- sodium manganese trifluoride [#62]: PBE+U average volume per atom 13 Å³/atom [measured: volume 12.76 Å³/atom (diffraction)]
- BaPbTi2O6 [Pm], -1.5% biaxial strain in the (001) plane, other dimensions held: DFT (PBEsol) avg. NN distance rNN 2.032 angstrom, shortest Pb–X distance (X in the first shell) 2.499 angstrom, maximum first-shell Pb–neighbour separation r_max 2.633 angstrom
- Ga2AlP3 [#186]: optB88-vdW heat of formation -0.5 eV/atom
- KAgBr2 [#164], at 1 GPa: DFT (PBE) calculated minimum direct band gap 2.425 eV
- HfTiGe2 [#31]: PET-OMAD-S (machine-learned potential) Voigt–Reuss–Hill shear modulus 69.05 GPa, Young's modulus (Voigt–Reuss–Hill average) 175.7 GPa
- silicon dioxide [#1], biaxial ε∥ = -3.6%, (001) plane: DFT (PBEsol) average volume per atom 16 Å³/atom [measured: unstrained SiO2 (P1): volume 14.74 Å³/atom (diffraction)]
- tin [#139]: RPBE+SOC average volume per atom 40 Å³/atom [measured: Sn (I41/amd): volume 27.05 Å³/atom (diffraction)]
- Au3PdSn4 [P-3m1]: revPBE (remark: without LO-TO splitting) highest-frequency Γ mode without LO–TO splitting 164 cm-1
- In8N5P3 [#156]: PET-OMat-S (machine-learned potential) lowest optical phonon frequency at Γ (imaginary shown as negative) 28.31 cm-1
- Pt2GeSi [#11]: DFT (PBE) average volume per atom 16 Å³/atom
- Sr2AlMnO5F [#47]: HSEsol (remark: not the ground state) largest local magnetic moment (spin contribution) 2.504 μB
- Nb4AsP3 [#8], +3% biaxial strain in (001), no Poisson relaxation: DFT-LDA calculated energy band gap 0.0 eV
- BaSrCuO3 [#44], biaxial ε∥ = +2%, (001) plane: DFT (PBE) lattice parameter a 3.789 angstrom, unit-cell parameter b 4.179 angstrom, lattice parameter c 12.77 angstrom, calculated density 5.527 g cm⁻³, avg. NN distance rNN 2.176 angstrom, shortest O–X distance (X in the first shell) 1.911 angstrom
- ZrTi3Ge4Si4 [#5], -0.5% uniaxial deformation along [001]: DFT (PBE) average volume per atom 16 Å³/atom
- Ca2ZrPbO6 [P4/mmm]: DFT (PBEsol) (remark: doubtful) hole conductivity effective mass (directional harmonic mean) 1.253 mₑ
- LiTaO3 [R-3c], at 12 GPa: DFT (PBE) average volume per atom 10 Å³/atom [measured: LiTaO3 (R3c) at ambient pressure: volume 10.56 Å³/atom (diffraction)]
- calcite calcium carbonate, biaxial ε∥ = +0.8%, (0001) plane: PET-OMat-S (machine-learned potential) energy relative to the unstrained structure 0.716 meV atom⁻¹, mean in-plane normal stress in the tension-positive convention 1.080 GPa
- rock-salt indium(III) arsenide, +1.6% biaxial strain in (111), no Poisson relaxation: GFN1-xTB (tight binding) (remark: without LO-TO splitting) highest-frequency Γ mode without LO–TO splitting 194 cm-1 [measured: unstrained InAs (F-43m): highest zone-centre phonon 216.3 cm⁻¹ (Raman line scan)]
- SnPb5Si2 [Cm]: DFT (PBE) heat of formation 0.3 eV/atom
- GeBi3GaTe7 [#156]: rev-vdW-DF2 calculated density 7.258 g cm⁻³, avg. NN distance rNN 3.012 angstrom, lattice parameter a 4.306 angstrom, lattice parameter c 23.69 angstrom, average of the 6 shortest interatomic distances from the Ga site 2.956 angstrom
- ZrO2 [Pca21], +1% biaxial strain in the (100) plane: DFT-LDA (remark: doubtful) average electron effective mass 1.63 mₑ
- InLiSe [#12]: DFT (PBEsol) density of states within about 0.4 eV of the Fermi energy 0.155 states/eV per atom
- ZnGeN2 [R3m]: DFT (PBE) (remark: without LO-TO splitting) highest-frequency Γ mode without LO–TO splitting 743 cm-1 [measured: ZnGeN2 (Pna21): highest zone-centre phonon 785.9 cm⁻¹ (single crystal, polarized micro-Raman)]
- Ga5AlAs6 [#146], biaxial ε∥ = +1.2%, (0001) plane: DFT (PBE) (remark: doubtful: the gap is so narrow that the bands may be inverted) hole conductivity effective mass (directional harmonic mean) 0.064 mₑ
- GeSiO4 [C2], +4.5% biaxial strain in the (001) plane: DFT (PBE) maximum first-shell Ge–neighbour separation r_max 1.760 angstrom, out-of-plane strain normal to (001) -0.803 %
- molybdenum diboride [#194]: SevenNet-0 (machine-learned potential) elastic stiffness c44 96.51 GPa, Hill-averaged Poisson ratio 0.330, isotropic aggregate VP 8.152 km/s, polycrystalline transverse sound velocity 4.107 km/s, θD from the mean sound velocity 653.2 K [measured: MoB2 (phase not stated): Debye temperature 534 K (calorimetric, low temperature, acoustic modes only convention, low-temperature heat capacity)]
- LaYV2O6 [#31], strained +4.5% in shear between [001] and [100]: DFT (PBEsol) density of states within about 0.4 eV of the Fermi energy 0.481 states/eV per atom, spin polarization near the Fermi level 93.99 %, largest local magnetic moment (spin contribution) 1.747 μB, energy relative to the unstrained structure 5.306 meV atom⁻¹, shear stress 3.307 GPa
- Sr3Cr2O5F2 [#139]: r2SCAN meta-GGA magnetic moment 0.0 μ_B/atom
- Co2NiSi6 [#164], +1.2% uniaxial deformation along [0001]: DFT (PBE) lattice parameter a 3.790 angstrom, lattice parameter c 9.482 angstrom, calculated density 4.859 g cm⁻³, avg. NN distance rNN 2.320 angstrom, shortest Si–X distance (X in the first shell) 2.308 angstrom, maximum first-shell Si–neighbour separation r_max 2.698 angstrom
- simple cubic bismuth, P21/m starting geometry: SevenNet-l3i5 (machine-learned potential) ΔE relative to Pm-3m 0.00 meV atom⁻¹
- K2ClBr [#166]: TPSS average volume per atom 36 Å³/atom
- GaCu2InO4 [#164]: DFT (PBE) B0 130 GPa